Crystal & Space group & System & Theory & Remark & Result & experiment \\
\hline
Mn₂AlPb & I4mm & - & PET-OMat-S (machine-learned potential) & - & B0 48 GPa & - \\
Y₂SnS & R-3m & - & DFT-PBEsol & - & Debye temperature ΘD from the average sound velocity 242.2 K & - \\
NaLiIn2Te4 & I-4 & +1.5% shear strain between [001] and [100] & hybrid DFT (HSE06) & - & calculated minimum direct band gap 2.159 eV & - \\
HfTa₃Rh₄ & Cm & +1.6% (001) biaxial strain & optB86b-vdW & - & DOS near EF (about ±0.2 eV) 0.822 states/eV per atom & - \\
ScTiP₂ & R-3m & - & DFT (r2SCAN) & without LO-TO splitting & highest-frequency Γ mode without LO–TO splitting 361 1/cm & - \\
MgSiO3 & R3c & at 3 GPa & DFT (r2SCAN) & - & lowest Γ-point phonon frequency excluding acoustic modes (imaginary reported as negative) 290.8 1/cm; lattice thermal conductivity at 300 K, averaged over x, y and z 23.67 W/(m K); lattice thermal conductivity perpendicular to the c axis at 300 K 23.95 W/(m K); c-axis lattice thermal conductivity at 300 K 23.09 W/(m K); κl,avg (300 K, no isotope scattering) 24.07 W/(m K) & MgSiO3 (enstatite, Pbca) at ambient pressure: thermal conductivity 4.47 W/(m K) (293 K), thermal conductivity 4.34 W/(m K) (293 K) \\
rutile-type ZrO₂ & - & under biaxial strain of +3% in the (001) plane, other dimensions fixed & DFT-PBEsol & - & calculated minimum direct band gap 3.467 eV & unstrained ZrO2 (monoclinic, P21/c): smallest direct gap 5.3 eV (electron energy loss spectroscopy) \\
MnNi5 & Cmmm & - & DFT (r2SCAN) & without LO-TO splitting & highest-frequency Γ mode without LO–TO splitting 289 1/cm & - \\
CaAgSb & P6₃mc & - & DFT-PBEsol & without LO-TO splitting & highest-frequency Γ mode without LO–TO splitting 218 1/cm & - \\
VMn₃ & Pm-3m & - & DFT-PBEsol & - & B0 274 GPa & - \\
Ta₂WSiC₄ & P3m1 & under biaxial strain of +1.6% in the (0001) plane, other dimensions fixed & hybrid DFT (HSE06) & - & lowest Γ-point phonon frequency excluding acoustic modes (imaginary reported as negative) 60.70 1/cm & - \\
MnSi & Pm-3m & - & RPA@r2SCAN & - & formation energy from the elements -0.23 eV per atom & MnSi (P213): formation enthalpy -60 kJ/mol, or -0.311 eV/atom \\
tetragonal SrTiO₃ & I4/mcm & - & DFT-PBEsol & - & mean high-frequency relative permittivity 6.374; n_avg (long-wavelength limit, mean over directions) 2.525; birefringence n∥ − n⊥ relative to the optic axis 0.006 & SrTiO3 (Pm-3m): electronic permittivity 6.2 (square of refractive index); SrTiO3 (phase not stated): refractive index 2.38 (4.2 to 300 K), size of the birefringence 0.001 (single crystal, 99% 18O-substituted, ferroelectric, approximate low-temperature maximum, zero field, rotating analyzer) \\
Sr₂LaAgF₈ & I4/mmm & constrained to the Ca₂LaAgF₈ lattice & RS-DDH & - & calculated electronic band gap 7.81 eV & - \\
Mo₆AgNi & Pm-3 & - & DFT-PBEsol & doubtful & DOS near EF (about ±0.2 eV) 0.932 states/eV per atom & - \\
YCu3Al2 & Cmmm & - & DFT-PBEsol & - & formation energy from the elements -0.43 eV per atom & - \\
BaSr₄N₂Se₂ & C2/m & - & hybrid DFT (HSE06) & - & effective mass of electrons 0.28 m_0 & - \\
BiCrO₃ & R-3c & - & PBE0 & not the ground state & calculated electronic band gap 3.33 eV & BiCrO3 (monoclinic distorted perovskite, C2/c): band gap 1.4 eV (powder, soft X-ray emission and absorption) \\
MnIn & P4/mmm & - & MACE-MPA-0 (machine-learned potential) & - & lowest Γ-point phonon frequency excluding acoustic modes (imaginary reported as negative) 129.8 1/cm & - \\
HfNb2N3 & P-6m2 & - & DFT (r2SCAN) & - & average volume per atom 11.0 Å^3/atom & - \\
In₄GeO₈ & C2/m & - & DFT (r2SCAN) & without LO-TO splitting & highest-frequency Γ mode without LO–TO splitting 729 1/cm & - \\
ordered In₀.₇₅Ga₀.₂₅Se & R3m & - & r2SCAN+D3(BJ)-ATM & - & calculated minimum direct band gap 0.803 eV & - \\
NbSi₃CGe₃ & Amm2 & - & DFT (LDA) & doubtful: it includes the strain energy of another functional's geometry & formation energy from the elements 0.22 eV per atom & - \\
SnGeSi₂O₈ & Cmm2 & - & DFT-PBEsol & - & low-frequency dielectric constant 14.3 & - \\